With PBEsol, we obtain for a neutral Rh vacancy in IrRh4Al5 (P4/m) (30-atom cell, from the pure elements) a defect formation energy of 2.03 eV.
Calculations on W₂Nb (No. 69) with PBE yield a DOS within ~0.2 eV of EF of 0.458 states/eV per atom and a Fermi velocity averaged over the Fermi surface of 7.758 10⁵ m/s.
With PBE, we obtain for the Pd₂TeSe₃(100) surface (No. 4) (12.1 Å thick film) an ionisation energy of 4.80 eV.
Experimentally, MgO (Fm-3m) has a band gap of 7.8 eV (magnesia). Calculations on MgO with HSE06 yield a calculated direct band gap of 6.446 eV.
When K3Sb (P63/mmc) is measured, the formation enthalpy is -180 kJ/mol (298 K, thermochemical tables). Calculations on hexagonal K₃Sb with PBEsol yield a formation enthalpy of -0.41 eV atom⁻¹.
With PBEsol, we obtain for Hf₃Si₃N₈ (No. 6) an average distance from Hf to its 4 nearest neighbors of 2.021 Å.
Calculations on a (11-20) film of InGaAlAs3 (about 8 Å thick (on the ordered crystal's own axes), with P for the outermost As) with LDA yield a mean nearest-neighbor separation of 2.426 Å, a distance between the outermost atomic planes of 6.753 Å and a separation between a replacement atom and the closest atom in the rest of the thin film of 2.332 Å.
In the lab, WS2 (R3m) shows an electron affinity of 3.62 eV (film, 1 layer, inverse photoemission with UPS). Calculations on a free-standing 2D crystal of WS₂ (No. 194) (1 monolayer) with LDA yield a CBM depth below vacuum of 3.94 eV.
With rVV10, we obtain for a neutral Te vacancy (next to 3 As) in Ge2As2Te5 (P-3m1) (36-atom cell, from the pure elements) a defect formation energy of 1.62 eV.
Calculations on the hexagonal Pd₂Ge(101̄0) surface (17.4 Å thick film) with PBEsol yield a mean nearest-neighbor separation of 2.499 Å, a vertical distance between the film's topmost and bottommost nuclei of 15.76 Å and a minimum atomic pair distance r_min of 2.420 Å.
Calculations on Si3GeN4O2 (P1) with PBEsol yield a volume of 12.4 A^3/atom.
With SevenNet-l3i5 (machine-learned potential), we obtain for tantalum at the zirconium position in TiZrSr₂O₆ (No. 87) (site fraction 1/4) an energy of substitution of 0.99 eV.
With WC, we obtain for PbSi₃C₂Ge₂ (No. 35) a DOS within ~0.4 eV of EF of 0.289 states/eV per atom.
With PET-OMAD-S (machine-learned potential), we obtain for phosphorus at the selenium position (site 3 of 3) in WNbSe₃Te (No. 156) (-1% biaxial strain in the (0001) plane, 1/12 doping) (remark: doubtful: it includes the strain energy of another functional's geometry) an energy of substitution of 0.86 eV.
Calculations on gallium at the mercury position in HgCdTe₂ (No. 156) (site fraction 1/9) with PBE+D3 (remark: doubtful: it includes the strain energy of another functional's geometry) yield an energy of substitution of -0.14 eV.
Calculations on GeTiO₃ (No. 148) with HSE06 yield a calculated energy band gap of 1.87 eV.
With LAK, we obtain for InBi (F-43m) a DOS within ~0.4 eV of EF of 0.069 states/eV per atom.
With r2SCAN, we obtain for neutral carbon in an interstitial position in Ag (27-atom host supercell) a greatest distance moved by any host atom of 0.109 Å.
With SCAN, we obtain for the Ga₂InN₃(110) surface (No. 36) (9.9 Å thick film) (remark: doubtful: it includes the strain energy of another functional's geometry) a surface energy per unit area of 1.84 J m⁻².
Calculations on manganese at the vanadium position in VTaBe₂B₂ (No. 187) (site fraction 1/4) with PBEsol yield a DOS within ~0.4 eV of EF of 0.259 states/eV per atom, a spin polarization near the Fermi level of 17.42 %, a total magnetic moment per cell of 1.071 μ_B and a max. atomic spin moment ms of 1.191 μ_B.
With r2SCAN, we obtain for the Sn₂CuCo(112̄0) surface (No. 164) (6.0 Å thick film) a DOS within ~0.2 eV of EF of 0.635 states/eV per atom.
With r2SCAN, we obtain for tin at the silicon position in alpha-WSi₂ (site fraction 1/18) a DOS within ~0.4 eV of EF of 0.105 states/eV per atom.
Calculations on the (101) surface of TiV4Si3 (I4/mcm) (4.2 Å film) with PBE yield a DOS within ~0.2 eV of EF of 0.962 states/eV per atom.
In the lab, WN (phase not stated) shows a work function of 5 eV. With PBE, we obtain for the hexagonal WN(112̄0) surface (No. 187) (8.6 Å thick film) a work function Φ of 4.49 eV.
Calculations on neutral hydrogen in an interstitial position in Al₈TaTi₃ (No. 8) (24-atom host supercell, chemical potentials taken from the elemental phases) with PET-MAD-S 1.6 (machine-learned potential) yield a defect formation energy of 0.27 eV.
Calculations on the zincblende SiGe(110) surface (No. 216) (hydrogen-terminated film, 5.9 Å thick) with PBE0@PBE yield an ionisation energy of 5.38 eV.
With r2SCAN+rVV10, we obtain for Al4B4N7As (Pm) an a-axis length of 6.920 Å, a length of lattice vector b of 2.871 Å, a unit cell dimension c of 9.879 Å and an angle between the a and c axes of the conventional cell of 93.61 deg.
Calculations on hcp Li (No. 194) with rSCAN yield a DOS within ~0.2 eV of EF of 0.462 states/eV per atom and a Fermi velocity averaged over the Fermi surface of 8.329 10⁵ m/s.
Calculations on the (100) surface of FeNiB2 (Pmn21) (6.1 Å film) with LDA (remark: doubtful: it includes the strain energy of another functional's geometry) yield a surface energy per unit area of 3.73 J m⁻².
Calculations on a neutral gallium-on-phosphorus antisite (next to 4 Ga) in Ga₂InP₃ (No. 186) (36-atom host supercell, chemical potentials taken from the elemental phases) with r2SCAN yield a defect formation energy of 2.60 eV.
Calculations on indium at the hafnium position (site 5 of 5) in Hf₅Se₆Te₄ (No. 156) (with 20% indium) with LDA yield a DOS within ~0.4 eV of EF of 0.253 states/eV per atom.
Calculations on Zn₂Cd₄Te₅S (No. 1) with Stillinger-Weber (force field) yield a bulk modulus of 51 GPa.